| compound | symmetry | case | observed | method | remark | result |
|---|---|---|---|---|---|---|
| Cd2RuSc2 | I4/mmm | on the lattice of Sc2RuZn2 | - | DFT (PBEsol) | - | DOS within ~0.2 eV of EF 0.412 states/eV per atom |
| TiWS2Se2 | P3m1 | - | - | mBEEF | - | DOS within ~0.2 eV of EF 0.254 states/eV per atom |
| NbTiMo2 | Imm2 | - | - | r2SCAN+SOC | - | DOS within ~0.2 eV of EF 0.839 states/eV per atom; mean Fermi speed 4.229 10⁵ m/s |
| Sc3Cu2Al | P4/mmm | on the lattice of Ti3Cu2Al | - | DFT (PBEsol) | - | DOS within ~0.2 eV of EF 0.936 states/eV per atom; polarization-averaged intraband plasma energy 5.326 eV; Drude ħω_p (ab-plane component) 5.361 eV; c-axis Drude plasma frequency 5.254 eV; product of resistivity and electron mean free path, averaged over directions 7.787 10⁻¹⁶ Ω m²; ρλ figure of merit for basal-plane transport 7.671 10⁻¹⁶ Ω m² |
| Ta2NbRu | P4/mmm | -1.5% biaxial strain in the (100) plane | - | OFR2 | - | DOS within ~0.2 eV of EF 0.503 states/eV per atom; mean Fermi speed 5.510 10⁵ m/s; energy relative to the unstrained structure 8.647 meV per atom; ⟨σ∥⟩ (tension positive) -5.408 GPa |
| NiRuW2 | Pmm2 | +2% uniaxial strain along [001] | - | r2SCAN-L | doubtful: the average over energy may be far from the value at the Fermi level itself, and can even change the other way | DOS within ~0.2 eV of EF 0.972 states/eV per atom |
| Sc3CdO | Pm-3m | - | - | HSE06 hybrid DFT | - | DOS within ~0.2 eV of EF 0.376 states/eV per atom; Hill shear modulus 79.90 GPa; E_VRH 190.8 GPa; elastic stiffness coefficient c11 198.1 GPa; elastic stiffness coefficient c12 56.96 GPa; elastic stiffness coefficient c44 86.78 GPa |
| RuW2Ta3 | P3m1 | - | - | HSE06 hybrid DFT | - | DOS within ~0.2 eV of EF 0.341 states/eV per atom |
| SnSc2Mg | P4/mmm | - | - | HSE06 hybrid DFT | - | DOS within ~0.2 eV of EF 0.752 states/eV per atom; mean Fermi speed 3.552 10⁵ m/s; Hill shear modulus 42.01 GPa; E_VRH 104.3 GPa; elastic stiffness coefficient c11 121.9 GPa; elastic stiffness coefficient c12 24.13 GPa |
| molybdenum diphosphide | C2/m | on the lattice of NbP2 | - | HSE06 hybrid DFT | - | DOS within ~0.2 eV of EF 0.210 states/eV per atom |
| AlWTi | Cmcm | on the lattice of VWAl | - | HSE06 hybrid DFT | - | DOS within ~0.2 eV of EF 0.508 states/eV per atom |
| Al2VTa | P4/mmm | - | - | DFT (PBEsol) | - | DOS within ~0.2 eV of EF 0.572 states/eV per atom; mean Fermi speed 3.347 10⁵ m/s; elastic stiffness coefficient c11 341.8 GPa; elastic stiffness coefficient c12 32.39 GPa; elastic stiffness coefficient c13 112.6 GPa; elastic stiffness coefficient c33 226.9 GPa |
| Pb2PtRhTi2 | P-6m2 | - | - | HSE06 hybrid DFT | - | DOS within ~0.2 eV of EF 0.334 states/eV per atom |
| Cu2RhPt | Cmmm | - | - | DFT (PBEsol) | - | DOS within ~0.2 eV of EF 1.423 states/eV per atom; mean Fermi speed 2.725 10⁵ m/s; Hill shear modulus 68.42 GPa; E_VRH 186.3 GPa; polarization-averaged intraband plasma energy 6.030 eV; product of resistivity and electron mean free path, averaged over directions 5.971 10⁻¹⁶ Ω m² |
| NbMo2 | Cmcm | - | - | DFT (PBEsol) | - | DOS within ~0.2 eV of EF 0.514 states/eV per atom |
| Cr3Si-type AuV3 | - | on the lattice of V3Ga | - | DFT (PBEsol) | - | DOS within ~0.2 eV of EF 1.675 states/eV per atom; largest atomic spin magnetic moment 0.000 Bohr magnetons |
| Nb2Hf2C3N | Pmmm | - | - | DFT (PBEsol) | - | DOS within ~0.2 eV of EF 0.245 states/eV per atom; Hill shear modulus 194.5 GPa; E_VRH 474.8 GPa; ν_VRH 0.220; vL (polycrystal) 7.105 km s⁻¹; vt (polycrystal) 4.255 km s⁻¹ |
| Pt3Ba | R-3m | -1.5% uniaxial strain along [11-20] | - | DFT (PBEsol) | - | DOS within ~0.2 eV of EF 0.552 states/eV per atom; mean Fermi speed 5.479 10⁵ m/s; energy relative to the unstrained structure 3.985 meV per atom; longitudinal stress in uniaxial tension (+) or compression (−) -3.587 GPa |
| Al3CuRh2 | Cmmm | - | - | r2SCAN meta-GGA | - | DOS within ~0.2 eV of EF 0.396 states/eV per atom |
| TiCoSi | P-62m | +2.4% uniaxial strain along [11-20], other dimensions held | - | OFR2 | - | DOS within ~0.2 eV of EF 0.733 states/eV per atom; energy relative to the unstrained structure 6.772 meV per atom; longitudinal stress in uniaxial tension (+) or compression (−) 7.485 GPa |
| Al2Ga2N3P | P3m1 | - | - | r2SCAN meta-GGA | - | DOS within ~0.2 eV of EF 0.040 states/eV per atom |
| bcc tungsten | - | +1% uniaxial strain along [111], other dimensions held | W (Im-3m): product of resistivity and mean free path = 10.1 10⁻¹⁶ Ω m² (film, by Fuchs' model, Fuchs-Sondheimer fit of resistivity against thickness); unstrained W (Im-3m): plasma energy = 6.41 eV (Drude fit by eye to infrared optical constants), plasma energy = 6.4 eV | DFT (PBEsol) | - | DOS within ~0.2 eV of EF 0.463 states/eV per atom; mean Fermi speed 8.140 10⁵ m/s; polarization-averaged intraband plasma energy 7.697 eV; Drude ħω_p (ab-plane component) 7.715 eV; c-axis Drude plasma frequency 7.662 eV; product of resistivity and electron mean free path, averaged over directions 8.030 10⁻¹⁶ Ω m² |
| RuMoVTi | F-43m | on the lattice of TiVMoCo | - | optB88-vdW | - | DOS within ~0.2 eV of EF 0.738 states/eV per atom; mean Fermi speed 4.240 10⁵ m/s |
| Li3Tl | Fm-3m | at 3 GPa | - | DFT-LDA | - | DOS within ~0.2 eV of EF 0.347 states/eV per atom; mean Fermi speed 9.125 10⁵ m/s |